DFT results

* SnSi₂O₆ in C222, with the lattice vectors of GeSi₂O₆: HSE06@PBE calculated minimum vertical band gap 5.219 eV
* CSi₉ in I4̄: SevenNet-0 (machine-learned potential) (remark: without LO-TO splitting) highest phonon wavenumber at q = 0 (without LO–TO splitting) 582 cm^-1
* ordered Mg₀.₅Zn₀.₅O in Pmn2₁: MACE-MPA-0 (machine-learned potential) softest optical mode frequency at q = 0 (negative if unstable) 108.5 cm^-1
* Bi₂AlFeO₆ in R3, with the lattice vectors of Bi₂RuFeO₆: r2SCAN magnetic moment per atom 0.5 μB per atom
* ScGaO₃ in Cm: HSEsol calculated band gap 4.4 eV
* Au₃PS₃ in R3c: AM05 (remark: doubtful: it includes the strain energy of another functional's geometry) heat of formation 0.0 eV per atom
* Cr₄Pb₂O₉F₂ in C2/m: r2SCAN maximum local spin moment 2.340 μB
* orthorhombic NiGe in Pnma: LDA volume 13 Å^3/atom; vs expt.: volume 13.40 Å³/atom (diffraction)
* MnFe₂Pd₄Ni₅ in Pmm2: SevenNet-l3i5 (machine-learned potential) (remark: without LO-TO splitting) highest phonon wavenumber at q = 0 (without LO–TO splitting) 308 cm^-1
* CuAuZn₂Ge₂ in R3m, -2% strain applied along the [0001] axis: PBEsol average strain perpendicular to the loading direction 0.770 %
* In₃P₂As in I4̄m2: PBE bulk modulus 55 GPa
* tetragonal BaTiO₃, +1% strain applied along the [001] axis: GW (G₀W₀@LDA) calculated minimum vertical band gap 4.002 eV; vs expt.: unstrained BaTiO3 (tetragonal, P4mm): smallest direct gap 3.05 eV (single crystal, 298 K, from k^2 extrapolation, optical absorption edge)
* Ruddlesden-Popper Sr₂ZrO₄, +1% strain applied along the [110] axis: r2SCAN lattice constant a 4.136 Å, lattice parameter c 12.76 Å, volumetric mass density 5.030 g/cm³, avg. NN distance rNN 2.173 Å, minimum first-shell coordination distance d_min of Sr 2.399 Å, first-shell Sr bond distance (max.) 2.399 Å
* Pb₂AsTaO₆ in Amm2, +2% strain applied along the [001] axis: HSE06@PBE calculated minimum vertical band gap 2.528 eV
* BaPbZr2O6 in Amm2, at 6 GPa: PBEsol electron effective mass m* 0.60 m_e
* ZrGeSi₂O₈ in Pm: MACE-MPA-0 (machine-learned potential) modulus of rigidity (Hill average) 136.3 GPa, Young's modulus E in the Hill approximation 341.7 GPa
* Hg₆SSe₅ in P3m1: PET-MAD-S 1.6 (machine-learned potential) modulus of rigidity (Hill average) 14.41 GPa, Young's modulus E in the Hill approximation 39.27 GPa, elastic modulus C11 67.07 GPa, elastic modulus C12 40.53 GPa, elastic modulus C13 33.35 GPa, elastic modulus C33 80.65 GPa
* ordered W₀.₅Mo₀.₅O₂ in P2/c: PBEsol heat of formation -2.1 eV per atom
* CdCl2-type NiCl₂, -3% biaxial strain parallel to (0001): PBE+D3(BJ) lattice constant a 3.345 Å, lattice parameter c 17.43 Å, volumetric mass density 3.823 g/cm³, avg. NN distance rNN 2.359 Å, minimum first-shell coordination distance d_min of Ni 2.359 Å, first-shell Ni bond distance (max.) 2.359 Å; vs expt.: unstrained NiCl2 (R-3m): a = 3.483, c = 17.4 Å (diffraction), density 3.6 g/cm³
* ordered Hf₀.₅Zr₀.₅GeO₄ in C222: HSE06 calculated band gap 4.5 eV
* Hf2CoNi2Si4 in Imm2, at 2.5 GPa: SCAN D(E) averaged from about 0.2 eV below to about 0.2 eV above EF 0.590 states/eV per atom
* Ga3AlN4 in P3m1, +2% uniaxial strain along [0001], other dimensions held: GFN1-xTB (tight binding) ΔE vs. the undeformed cell 3.057 meV atom⁻¹, uniaxial stress σ (positive in tension) 3.766 GPa
* rutile HfO2 in P42/mnm: GW (G₀W₀@PBE) calculated band gap 5.5 eV; vs expt.: HfO2 (amorphous): band gap 5.7 eV (electron energy loss spectroscopy)
* Al2SeS in P-6m2: HSE06 calculated band gap 1.9 eV